{"formula": "Na2ZnGe2S6", "sg": "Cc", "xc": "B3LYP", "remark": "it relaxed far from the starting structure", "calculated band gap [eV]": 3.5, "lab value": "band gap 3.25 eV"}
{"formula": "LiZnN", "sg": "F-43m", "xc": "r2SCANh", "formation energy [eV/atom]": -0.4, "lab value": "formation enthalpy -137 kJ/mol (powder, high-temperature oxide melt drop solution calorimetry)"}
{"formula": "columbite Nb2CaO6", "case": "at the r2SCAN geometry", "xc": "G₀W₀@r2SCAN, plus r2SCAN's shift by spin-orbit coupling", "calculated least direct gap [eV]": 5.89}
{"formula": "orthorhombic FeBaF4", "sg": "Cmc21, no. 36", "xc": "HSE06+D3", "calculated band gap [eV]": 4.0}
{"formula": "Y-211 (CuY2BaO5)", "xc": "PBEsol", "remark": "of the electrons alone, at long wavelengths", "refractive index": 2.62, "birefringence": 0.580}
{"formula": "tetragonal InPS4", "sg": "I-4, no. 82", "case": "at the r2SCAN geometry", "xc": "G₀W₀@PBE", "calculated band gap [eV]": 3.7, "lab value": "band gap 3.44 eV"}
{"formula": "CdSb-type ZnSb", "xc": "r2SCANh", "formation energy [eV/atom]": -0.1, "lab value": "formation enthalpy -4.552 kcal/mol, or -0.0987 eV/atom (298 K)"}
{"formula": "cubic vacancy-ordered double perovskite Rb2TeI6", "xc": "r2SCANh", "calculated band gap [eV]": 1.9, "lab value": "Rb2TeI6 (P4/mnc): optical gap 1.43 eV (optical)"}
{"formula": "α-InCuSe2", "xc": "HSEsol", "isotropic shear modulus [GPa]": 24.8, "isotropic Young's modulus [GPa]": 65.9, "isotropic Poisson's ratio": 0.330, "elastic constant C11 [GPa]": 83.6, "elastic constant C12 [GPa]": 54.3, "elastic constant C13 [GPa]": 55.1, "lab value": "shear modulus 21.81 GPa (polycrystal, 295 K, from pulse-echo speeds of sound), Young's modulus 68.8 GPa (chalcopyrite, ultrasound), Poisson's ratio 0.35 (polycrystal, 295 K, from pulse-echo speeds of sound)"}
{"formula": "orthorhombic InYBa2Se5", "sg": "Cmc21, no. 36", "xc": "vdW-DF-cx", "lattice constant a [Å]": 4.255, "lattice constant b [Å]": 18.592, "lattice constant c [Å]": 13.215, "lab value": "a = 4.252, b = 18.74, c = 13.271 Å (153 K, diffraction, on the paper's own axes)"}
{"formula": "monoclinic Rb2Zn3Se4O12", "sg": "P21/c, no. 14", "case": "at the r2SCAN geometry", "xc": "HISS", "calculated least direct gap [eV]": 6.35}
{"formula": "CdSiP2", "sg": "I-42d", "xc": "HSE06+D3", "elastic constant C33 [GPa]": 117, "elastic constant C44 [GPa]": 59.5, "elastic constant C66 [GPa]": 56.6}
{"formula": "sphene (TiCaSiO5)", "sg": "C2/c, no. 15", "xc": "optB86b-vdW", "isotropic shear modulus [GPa]": 68.0, "isotropic Young's modulus [GPa]": 174, "isotropic Poisson's ratio": 0.277, "elastic constant C11 [GPa]": 202, "elastic constant C12 [GPa]": 76.9, "elastic constant C13 [GPa]": 62.2}
{"formula": "AlSb", "xc": "r2SCANh", "remark": "of the electrons alone, at long wavelengths", "refractive index": 3.11, "birefringence": 0.000, "lab value": "refractive index 3.2 (optical region)"}
{"formula": "tetragonal Ag2KSbS4", "sg": "I-42m, no. 121", "xc": "revPBE+D3", "formation energy [eV/atom]": -0.4}
{"formula": "NdScO3", "sg": "Pnma", "xc": "PBE0", "remark": "of the electrons alone, at long wavelengths", "refractive index": 2.05, "birefringence": 0.0480, "lab value": "NdScO3 (Pnma): refractive index 2.15 (film, ellipsometry at 400 nm)"}
{"formula": "PbCl2-type BaBr2", "xc": "optB86b-vdW", "lattice constant a [Å]": 8.211, "lattice constant b [Å]": 4.925, "lattice constant c [Å]": 9.912, "lab value": "a = 8.276, b = 4.956, c = 9.919 Å (diffraction, on the paper's own axes)"}
{"formula": "corundum-type Ta2Mg4O9", "xc": "r²SCAN", "formation energy [eV/atom]": -3.1}
{"formula": "cubic BaB6", "sg": "Pm-3m, no. 221", "case": "using the HSE06-relaxed structure", "xc": "G₀W₀@HSE06", "calculated least direct gap [eV]": 0.75}
{"formula": "beryllonite (BeNaPO4)", "xc": "HSEsol", "calculated band gap [eV]": 7.7}
{"formula": "alpha-MoMnO4", "xc": "RPBE", "lattice constant a [Å]": 10.715, "lattice constant b [Å]": 9.776, "lattice constant c [Å]": 7.238, "cell angle β [degrees]": 105.47, "lab value": "a = 10.469, b = 9.516, c = 7.143 Å (single crystal, single-crystal X-ray diffraction, on the paper's own axes)"}
{"formula": "PbCl2-type ThS2", "sg": "Pnma", "xc": "HSE06+D3", "calculated least direct gap [eV]": 1.56}
{"formula": "Cu3Au-type Au3Pd", "xc": "rev-vdW-DF2", "formation energy [eV/atom]": -0.1, "lab value": "Au3Pd (alloy, Fm-3m): formation enthalpy -32 kJ/mol (298 K, direct reaction calorimetry)"}
{"formula": "Gd(NO3)(OH)2", "sg": "P21", "case": "on the r2SCAN+rVV10 structure", "xc": "PBE0", "calculated band gap [eV]": 6.3}